{"formula": "KBSiS4", "sg": "I-4", "xc": "SevenNet-l3i5 (machine-learned potential)", "C44 [GPa]": 0.70, "ν_VRH": 0.426}
{"formula": "FeB2", "sg": "P6/mmm", "xc": "GGA-PBEsol", "remark": "without LO-TO splitting", "ω_max(Γ) [cm⁻¹]": 807}
{"formula": "HfScP2", "sg": "I4_1/amd", "xc": "r²SCAN", "ΔH_f [eV atom⁻¹]": -1.58}
{"formula": "HfScYMgO6", "sg": "R3", "case": "(0001) plane strained biaxially by -3.6%", "xc": "HSE", "calculated direct band gap [eV]": 6.421}
{"formula": "hafnium trisulphide (HfS3)", "sg": "P2_1/m", "case": "ε = +4.5% along [010], all other strain components zero", "xc": "SOGGA11-X", "calculated direct band gap [eV]": 3.938, "measured": "HfS3 (monoclinic ZrSe3-type, P21/m): smallest direct gap = 2.3 eV (nanostructure, UV-vis-NIR absorption)"}
{"formula": "GaY4N5", "sg": "Immm", "xc": "LDA (VWN)", "calculated E_g [eV]": 0.55}
{"formula": "Rb2MnCl5Br", "sg": "I4mm", "xc": "MACE-MPA-0 (machine-learned potential)", "remark": "without LO-TO splitting", "ω_max(Γ) [cm⁻¹]": 321}
{"formula": "SnCdHgZnS4", "sg": "Pm", "xc": "GGA-PBEsol", "remark": "doubtful", "theoretical density [g/cm^3]": 4.983, "cell parameter a [Å]": 5.498, "c [Å]": 9.609, "interaxial angle β in the conventional cell [°]": 94.97}
{"formula": "BiIn2LaTe4", "sg": "P2/m", "xc": "DFT-LDA", "remark": "without LO-TO splitting", "ω_max(Γ) [cm⁻¹]": 141}
{"formula": "Ga5N2As2Sb", "sg": "R3m", "case": "(0001) plane strained biaxially by +2%", "xc": "GGA-PBEsol", "energy relative to the unstrained structure [meV per atom]": 6.970, "half-trace of the in-plane stress tensor (compression negative) [GPa]": 2.920}
{"formula": "Au2PtLa", "sg": "I4/mmm", "xc": "r²SCAN+SOC", "volume per atom [A^3/atom]": 20.6}
{"formula": "WVNbTi", "sg": "F-43m", "xc": "r²SCAN+D3(BJ)", "DOS near E_F (about ±0.2 eV) [states/eV per atom]": 1.577, "mean Fermi speed [10⁵ m/s]": 3.936, "direction-averaged Drude plasma frequency [eV]": 7.034, "ρ_0λ averaged over transport directions [10⁻¹⁶ Ω m²]": 4.492}
{"formula": "ZnRu3", "sg": "P-6m2", "case": "(10-10) plane strained biaxially by +2%", "xc": "r²SCAN", "volume per atom [A^3/atom]": 14.0}
{"formula": "L10 MnPt", "xc": "HSE", "DOS near E_F (about ±0.4 eV) [states/eV per atom]": 0.245, "maximum local spin moment [μ_B]": 4.410, "measured": "ordered moment = 4.3 μB (powder, for Mn, 295 K, neutron diffraction)"}
{"formula": "AuPtTi6", "sg": "Pm-3", "xc": "MS-B86bl", "ΔH_f [eV atom⁻¹]": -0.58}
{"formula": "AgPdLuMg", "sg": "F-43m", "xc": "SevenNet-0 (machine-learned potential)", "volume per atom [A^3/atom]": 19.6}
{"formula": "GaSc4N5", "sg": "Immm", "xc": "DFT-LDA", "remark": "doubtful: the gap is so narrow that the bands may be inverted", "orientationally averaged effective hole mass (harmonic average) [mₑ]": 0.396}
{"formula": "Sc4Se3SCl4", "sg": "Fmm2", "case": "(001) plane strained biaxially by +1%", "xc": "HSE06+D3(BJ)", "calculated E_g [eV]": 2.39}
{"formula": "In4AsBi3", "sg": "P-43m", "xc": "OFR2", "volume per atom [A^3/atom]": 35.1}
{"formula": "SbNbO4", "sg": "Cmc2_1", "case": "(001) plane strained biaxially by +1.6%", "xc": "HSEsol", "calculated direct band gap [eV]": 3.541, "measured": "unstrained SbNbO4 (Pna21): band gap = 3.1 eV (powder)"}
{"formula": "Ag4SnSb", "sg": "P4/mmm", "case": "+0.5% biaxial strain in the (110) plane", "xc": "OFR2", "DOS near E_F (about ±0.2 eV) [states/eV per atom]": 0.337, "energy relative to the unstrained structure [meV per atom]": 0.277, "half-trace of the in-plane stress tensor (compression negative) [GPa]": 0.482}
{"formula": "IrZrSb", "sg": "F-43m", "case": "(001) plane strained biaxially by -1.2%", "xc": "r²SCAN", "theoretical density [g/cm^3]": 10.75, "average nearest-neighbor distance [Å]": 2.730, "min. Sb–1NN distance [Å]": 2.730, "maximum first-shell bond length around antimony [Å]": 2.730, "strain along the (001) plane normal [%]": 1.085}
{"formula": "scandium digermanide (ScGe2)", "sg": "Cmcm", "xc": "r²SCAN", "lowest Γ-point phonon frequency excluding acoustic modes (imaginary reported as negative) [cm⁻¹]": 86.17}
{"formula": "FeGe", "sg": "Pm-3m", "xc": "r²SCAN", "volume per atom [A^3/atom]": 11.7, "measured": "FeGe (P213): volume = 12.89 Å³/atom (diffraction)"}
{"formula": "HfCu2Na2Te4", "sg": "C2/m", "xc": "GGA-PBEsol", "calculated E_g [eV]": 0.00}
{"formula": "NiCoZrSi2", "sg": "I-4m2", "case": "uniaxially strained by -1% along [001]", "xc": "r²SCAN", "average strain perpendicular to the loading direction [%]": 0.343}
{"formula": "MnPd2Ga", "sg": "Fm-3m", "xc": "OFR2", "net magnetization [μ_B/atom]": 1.04}
{"formula": "PbSn2Si", "sg": "I-42d", "xc": "DFT-LDA", "volume per atom [A^3/atom]": 30.0}
{"formula": "WTi2C3", "sg": "Cm", "xc": "r²SCAN", "theoretical density [g/cm^3]": 8.198, "average nearest-neighbor distance [Å]": 2.146, "cell parameter a [Å]": 7.359, "b-axis lattice constant [Å]": 2.975, "c [Å]": 6.022, "interaxial angle β in the conventional cell [°]": 104.2}
{"formula": "HfCdN2", "sg": "I4_1/amd", "xc": "SG4", "ΔH_f [eV atom⁻¹]": -0.77}
{"formula": "MoCrLa2O8", "sg": "C2", "xc": "HSE", "remark": "doubtful", "ΔH_f [eV atom⁻¹]": -2.72}
{"formula": "Nb2TiBaO8", "sg": "C2/m", "xc": "SevenNet-l3i5+D3(BJ) (machine-learned potential)", "remark": "without LO-TO splitting", "ω_max(Γ) [cm⁻¹]": 873}